Computed values

Within SevenNet-l3i5 (machine-learned potential), CrHfCN (I-4m2, No. 119) (superlattice with a 1 + 1 repeat) is found to have a shear modulus (Hill average) of 105.0 GPa, a Young's modulus (Hill average) of 269.4 GPa, a highest zone-centre vibration of the computed cell of 603.1 cm⁻¹, a Poisson's ratio (Hill average) of 0.282, a longitudinal speed of sound in a polycrystal of 5.879 km/s and a transverse speed of sound in a polycrystal of 3.237 km/s.

Ba$_4$Sb$_2$Sn$_2$AsP (Pm, No. 6) (superlattice with a 1 + 1 repeat) was studied in SevenNet-0 (machine-learned potential), where its shear modulus (Hill average) equals 5.38 GPa, its Young's modulus (Hill average) equals 15.08 GPa, its highest zone-centre vibration of the computed cell equals 255.3 cm⁻¹, its Poisson's ratio (Hill average) equals 0.401, its longitudinal speed of sound in a polycrystal equals 2.609 km/s and its transverse speed of sound in a polycrystal equals 1.061 km/s.

Within PET-OMat-S (machine-learned potential), Ba2Sr2SeSTe2 (Pm) (2 + 2 superlattice) is found to have a shear modulus (Hill average) of 20.64 GPa, a Young's modulus (Hill average) of 51.50 GPa, a Poisson's ratio (Hill average) of 0.248, a longitudinal speed of sound in a polycrystal of 3.667 km/s, a transverse speed of sound in a polycrystal of 2.124 km/s and an elastic Debye temperature of 210.6 K.

Within MACE-MPA-0 (machine-learned potential), intermetallic Zr$_2$Ir$_3$Ni$_3$ (Pmmm, No. 47) is found to have a shear modulus (Hill average) of 113.5 GPa, a Young's modulus (Hill average) of 289.7 GPa, a highest zone-centre vibration of the computed cell of 227.3 cm⁻¹, a Poisson's ratio (Hill average) of 0.276, a longitudinal speed of sound in a polycrystal of 5.277 km/s and a transverse speed of sound in a polycrystal of 2.933 km/s.

Within SevenNet-0 (machine-learned potential), intermetallic HfPtCo$_4$ (F-43m, No. 216) is found to have a shear modulus (Hill average) of 49.50 GPa, a Young's modulus (Hill average) of 137.4 GPa, an elastic constant C11 of 272.1 GPa, an elastic constant C12 of 171.1 GPa, an elastic constant C44 of 48.84 GPa and a highest zone-centre vibration of the computed cell of 278.7 cm⁻¹.

Within PET-OMat-S (machine-learned potential), intermetallic Rh$_5$Pb (Cmmm, No. 65) is found to have a shear modulus (Hill average) of 75.67 GPa, a Young's modulus (Hill average) of 200.7 GPa, a highest zone-centre vibration of the computed cell of 191.8 cm⁻¹, a Poisson's ratio (Hill average) of 0.326, a longitudinal speed of sound in a polycrystal of 4.779 km/s and a transverse speed of sound in a polycrystal of 2.426 km/s.

Within MACE-MPA-0 (machine-learned potential), calcium palladium tin silicide (CaPd$_2$SnSi) (I4mm, No. 107) is found to have a shear modulus (Hill average) of 22.85 GPa, a Young's modulus (Hill average) of 62.54 GPa, an elastic constant C11 of 113.2 GPa, an elastic constant C12 of 42.24 GPa, an elastic constant C13 of 74.13 GPa and an elastic constant C33 of 119.4 GPa.

ordered Ta$_{0.5}$Nb$_{0.5}$Ir$_3$ (P-6m2, No. 187) (superlattice with a 1 + 1 repeat) was studied in PET-OMat-S (machine-learned potential), where its shear modulus (Hill average) equals 168.6 GPa, its Young's modulus (Hill average) equals 428.2 GPa, its highest zone-centre vibration of the computed cell equals 203.7 cm⁻¹, its Poisson's ratio (Hill average) equals 0.270, its longitudinal speed of sound in a polycrystal equals 5.231 km/s and its transverse speed of sound in a polycrystal equals 2.936 km/s.

Within MACE-MPA-0 (machine-learned potential), sodium calcium chloride (NaCaCl$_3$) (R3c, No. 161) is found to have a shear modulus (Hill average) of 10.73 GPa, a Young's modulus (Hill average) of 27.93 GPa, an elastic constant C11 of 36.04 GPa, an elastic constant C12 of 16.10 GPa, an elastic constant C13 of 17.48 GPa and an elastic constant C33 of 37.29 GPa.

Within GFN1-xTB (tight binding), zinc-blende SiGe (F-43m) is found to have a shear modulus (Hill average) of 39.37 GPa, a Young's modulus (Hill average) of 100.8 GPa, an elastic constant C11 of 114.8 GPa, an elastic constant C12 of 57.25 GPa, an elastic constant C44 of 48.58 GPa and a Poisson's ratio (Hill average) of 0.280.

Within PET-OMat-S (machine-learned potential), Sc$_6$BC (P2/m, No. 10) (superlattice with a 1 + 1 repeat) is found to have a shear modulus (Hill average) of 22.37 GPa, a Young's modulus (Hill average) of 59.60 GPa, a Poisson's ratio (Hill average) of 0.332, a longitudinal speed of sound in a polycrystal of 5.478 km/s, a transverse speed of sound in a polycrystal of 2.746 km/s and an elastic Debye temperature of 335.2 K.

Within PET-OMAD-S (machine-learned potential), Nb5V5Pd2 (Pmmm) (1 + 1 superlattice) is found to have a shear modulus (Hill average) of 38.37 GPa, a Young's modulus (Hill average) of 107.0 GPa, a Poisson's ratio (Hill average) of 0.394, a longitudinal speed of sound in a polycrystal of 5.107 km/s, a transverse speed of sound in a polycrystal of 2.134 km/s and an elastic Debye temperature of 289.4 K.

BaSrCaSnO (Pmm2) (2 + 2 superlattice) was studied in MACE-MPA-0+D3(BJ) (machine-learned potential), where its shear modulus (Hill average) equals 33.64 GPa, its Young's modulus (Hill average) equals 82.07 GPa, its Poisson's ratio (Hill average) equals 0.220, its longitudinal speed of sound in a polycrystal equals 4.382 km/s, its transverse speed of sound in a polycrystal equals 2.626 km/s and its elastic Debye temperature equals 287.6 K.

When Mg2Si (Fm-3m) is measured, the shear modulus is 47.6 GPa (single crystal, isotropic average of measured single-crystal elastic constants), the Young's modulus is 120 GPa (antifluorite), the C11 is 121 GPa (300 K), the C12 is 22 GPa (300 K), the C44 is 46 GPa and the Poisson's ratio is 0.18. antifluorite Mg$_2$Si was studied in PET-OMat-S (machine-learned potential), where its shear modulus (Hill average) equals 45.83 GPa, its Young's modulus (Hill average) equals 110.0 GPa, its elastic constant C11 equals 126.9 GPa, its elastic constant C12 equals 28.30 GPa, its elastic constant C44 equals 43.64 GPa and its Poisson's ratio (Hill average) equals 0.200.

Within SevenNet-l3i5 (machine-learned potential), YLuLa6O2 (P4/mmm) (1 + 1 superlattice) is found to have a shear modulus (Hill average) of 16.15 GPa, a Young's modulus (Hill average) of 44.06 GPa, a Poisson's ratio (Hill average) of 0.364, a longitudinal speed of sound in a polycrystal of 3.345 km/s, a transverse speed of sound in a polycrystal of 1.547 km/s and an elastic Debye temperature of 171.3 K.

Within SevenNet-l3i5 (machine-learned potential), Fe2CuCo2NiCd2 (P-4m2) (remark: doubtful: it relaxed to a cell whose proportions differ from the given one's by over 8%) is found to have a shear modulus (Hill average) of 22.85 GPa, a Young's modulus (Hill average) of 64.77 GPa, an elastic constant C11 of 169.6 GPa, an elastic constant C12 of 95.36 GPa, an elastic constant C13 of 138.5 GPa and an elastic constant C33 of 149.3 GPa.

Within PET-OMat-S (machine-learned potential), VWBC (Pmn2$_1$, No. 31) (superlattice with a 1 + 1 repeat) is found to have a shear modulus (Hill average) of 110.3 GPa, a Young's modulus (Hill average) of 290.6 GPa, a Poisson's ratio (Hill average) of 0.317, a longitudinal speed of sound in a polycrystal of 6.339 km/s, a transverse speed of sound in a polycrystal of 3.279 km/s and an elastic Debye temperature of 500.3 K.

Within SevenNet-0 (machine-learned potential), ordered Ta$_{0.5}$Nb$_{0.5}$Co$_2$ (F-43m, No. 216) (superlattice with a 1 + 1 repeat) is found to have a shear modulus (Hill average) of 54.95 GPa, a Young's modulus (Hill average) of 151.5 GPa, a highest zone-centre vibration of the computed cell of 303.7 cm⁻¹, a Poisson's ratio (Hill average) of 0.378, a longitudinal speed of sound in a polycrystal of 5.042 km/s and a transverse speed of sound in a polycrystal of 2.230 km/s.

Ti$_6$SnGeN$_2$ (C2/m, No. 12) (superlattice with a 2 + 2 repeat) was studied in SevenNet-0 (machine-learned potential), where its shear modulus (Hill average) equals 51.34 GPa, its Young's modulus (Hill average) equals 137.8 GPa, its Poisson's ratio (Hill average) equals 0.342, its longitudinal speed of sound in a polycrystal equals 6.063 km/s, its transverse speed of sound in a polycrystal equals 2.971 km/s and its elastic Debye temperature equals 407.7 K.

Within SevenNet-0 (machine-learned potential), LiIr2Si (Fm-3m) is found to have a shear modulus (Hill average) of 65.03 GPa, a Young's modulus (Hill average) of 178.1 GPa, an elastic constant C11 of 283.9 GPa, an elastic constant C12 of 198.5 GPa, an elastic constant C44 of 86.23 GPa and a Poisson's ratio (Hill average) of 0.369.

When CdTe (F-43m) is measured, the shear modulus is 14.2 GPa and the Young's modulus is 36.5 GPa (polycrystal, 298 K, hot-pressed). Within DFT-PBEsol, wurtzite CdTe is found to have a shear modulus (Hill average) of 13.79 GPa, a Young's modulus (Hill average) of 37.29 GPa, an elastic constant C11 of 61.04 GPa, an elastic constant C12 of 35.02 GPa, an elastic constant C13 of 28.37 GPa and an elastic constant C33 of 71.55 GPa.

Within r²SCAN+D3(BJ), BiSeCl (P6$_3$mc, No. 186) is found to have a shear modulus (Hill average) of 13.26 GPa, a Young's modulus (Hill average) of 33.64 GPa, an elastic constant C11 of 60.60 GPa, an elastic constant C12 of 22.10 GPa, an elastic constant C13 of 13.44 GPa and an elastic constant C33 of 24.53 GPa.

Within PET-OMat-S (machine-learned potential), Ba$_2$Ag$_4$Zn$_2$SiGe (Pmm2, No. 25) (superlattice with a 1 + 1 repeat) (remark: doubtful: it relaxed to a cell whose proportions differ from the given one's by over 8%) is found to have a shear modulus (Hill average) of 14.53 GPa, a Young's modulus (Hill average) of 39.78 GPa, a Poisson's ratio (Hill average) of 0.369, a longitudinal speed of sound in a polycrystal of 3.260 km/s, a transverse speed of sound in a polycrystal of 1.487 km/s and an elastic Debye temperature of 173.8 K.

Within vdW-DF-cx, Fr2ZnCdAs2 (P-6m2) (1 + 1 superlattice) is found to have a shear modulus (Hill average) of 16.77 GPa, a Young's modulus (Hill average) of 42.21 GPa, an elastic constant C11 of 67.82 GPa, an elastic constant C12 of 30.29 GPa, an elastic constant C13 of 9.13 GPa and an elastic constant C33 of 43.64 GPa.